Computed values

At the r2SCAN+rVV10 level, P substituting for S (PS) in ordered PtS₀.₅Se₁.₅ (P3m1) (sublattice concentration 1/4) shows a density of states within about 0.4 eV of the Fermi level of 0.187 states/eV per atom.
According to vdW-DF-C09, indium(III) oxide (In₂O₃) (Pbcn) has a calculated smallest direct gap of 0.923 eV. Measurements on In2O3 (cubic, Ia-3) find a band gap of 2.8 eV.
At the DFT-r2SCAN level, a nanosheet of vanadium disulfide (VS₂) (R-3m) (2-layer) shows a density of states within about 0.2 eV of the Fermi level of 0.707 states/eV per atom.
At the DFT (LDA) level, Sn₂PtSSe₅ (Cm) shows a hole mass (harmonic mean over directions) of 0.332 m_e.
At the DFT-PBE level, the alpha-tungsten disilicide (110) surface (d_slab = 11.4 Å) shows a mean distance to the nearest neighbour of 2.549 Å, a distance between the film's outermost nuclei of 9.222 Å and a shortest distance between two atoms of 2.511 Å.
At the DFT-PBEsol level, a (110)-cut slab of magnesia (MgO) (approx. thickness 12 Å, Co instead of the outermost Mg) shows a net magnetic moment of 0.38 μB per atom.
At the DFT-PBEsol level, neutral W on the Co site (WCo) (next to 8 Co and 4 W) in TaWCo₆ (P4/mmm) (biaxial ε_∥ = -3.6% on (001), 32 atoms/cell) shows a density of states within about 0.4 eV of the Fermi level of 0.885 states/eV per atom.
At the DFT-r2SCAN level, Ta₅Ge₃ (I4/mcm) shows a density of states within about 0.4 eV of the Fermi level of 0.349 states/eV per atom.
According to DFT-PBE, hcp Ru (P63/mmc) has a lattice constant a of 2.722 Å and a lattice constant c of 4.288 Å. In the lab, it shows a = 2.706, c = 4.282 Å (polycrystal, X-ray diffraction).
According to PBE+D3, the MgPb₂ (11-20) surface (P-6m2) (d_slab = 3.5 Å) (remark: doubtful) has a density of states within about 0.2 eV of the Fermi level of 0.434 states/eV per atom.
At the DFT-PBE level, TaSi₅C₆ (P3m1) shows a lattice constant a of 3.134 Å and a lattice constant c of 15.71 Å.
At the DFT (LDA) level, a nanosheet of ScVAs₂Cl₂ (Pm) (1L nanosheet) (remark: doubtful) shows a work function of 5.29 eV.
At the DFT-PBE level, the (110) surface of D03 Fe3Ga (Fm-3m) (4.0 Å film) shows a density of states within about 0.2 eV of the Fermi level of 0.954 states/eV per atom, a spin polarisation near the Fermi level of -50.15 % and a largest spin moment on one atom of 2.850 μB.
According to DFT-PBE, Mg3Cd3TeS5 (P31m) has a density of 3.711 g/cm³, a mean distance to the nearest neighbour of 2.534 Å, a lattice constant a of 7.273 Å, a lattice constant c of 6.819 Å, a mean distance from S to its 4 nearest neighbours of 2.529 Å and a mean distance from Te to its 4 nearest neighbours of 2.804 Å.
According to rSCAN, the 2H-silicon carbide (10-10) surface (d_slab = 10.7 Å, hydrogen termination) has an electron affinity of 2.02 eV.
According to DFT-PBEsol, the (100) surface of TaVO5 (Pmn21) (3.8 Å film) has a calculated smallest direct gap of 2.196 eV.
At the DFT (LDA) level, a nanosheet of MoSTe (R3m) (2-layer) (remark: doubtful) shows an ionization potential of 3.71 eV.
According to DFT (LDA), a neutral Se-on-Te antisite in MoSeTe (P-6m2) (24-atom cell, from the pure elements) has a formation energy of -0.80 eV.
At the MACE-MPA-0 (machine-learned potential) level, the MgZn₂O₃ (001) surface (Immm) (d_slab = 9.0 Å) shows a surface energy of 1.40 J/m².
At the DFT-r2SCAN level, the (001) surface of chromium monosilicide (CrSi) (P2₁3) (d_slab = 6.8 Å) (remark: doubtful: it includes the strain energy of another functional's geometry) shows a surface energy of 2.22 J/m².
At the HSE06@PBE level, the (010) surface of magnesium orthostannate (Mg₂SnO₄) (Pbam) (d_slab = 14.7 Å) shows an ionization potential of 7.99 eV.
According to DFT-PBE, TiSi₂O₆ (C222) has a volume of 16.1 Å³ per atom.
According to PET-OMAD-S (machine-learned potential), the CsCl-type RuTi (110) surface (d_slab = 8.6 Å) has a surface energy of 2.61 J/m².
According to DFT-r2SCAN, the ordered InAs₀.₂Sb₀.₈ (100) surface (I-4m2) (d_slab = 7.0 Å) has an ionization potential of 4.82 eV.
According to DFT-PBE, a neutral O vacancy (VO) (site 4 of 4) in a sheet of W₄S₃O₅ (supercell of 36 atoms) (remark: doubtful) has an electron affinity of 4.22 eV.
At the r2SCAN+rVV10 level, a nanosheet of SnHfO₃ (R-3) (1L nanosheet) shows a calculated band gap of 3.95 eV.
At the PW91 level, B2 nickel monoaluminide (Pm-3m) shows a calculated band gap of 0.00 eV. Experimentally, it has a band gap of 0 eV (CsCl structure, metallic, no gap).
At the DFT-PBEsol level, the (100) surface of Ti2Co4AgAl (Cmmm) (15.1 Å film) shows a density of states within about 0.2 eV of the Fermi level of 0.567 states/eV per atom.
At the SevenNet-l3i5 (machine-learned potential) level, Al substituting for Cd (AlCd) in CdZn₂S₂Se (P3m1) (sublattice concentration 1/4) shows a substitution energy of -1.08 eV.
At the DFT-PBE level, the rutile vanadium dioxide (100) surface (P4₂/mnm) (d_slab = 9.1 Å) shows a work function of 5.71 eV. In experiments on VO2 (P21/c), the work function is 4.81 eV.
At the RPBE level, the VCr₂O₆ (001) surface (P4₂/mnm) (d_slab = 4.3 Å) shows a work function of 4.34 eV.
According to SCAN, Cd₂Sn₃O₈ (C2/m) (remark: doubtful) has a hole mass (harmonic mean over directions) of 3.016 m_e.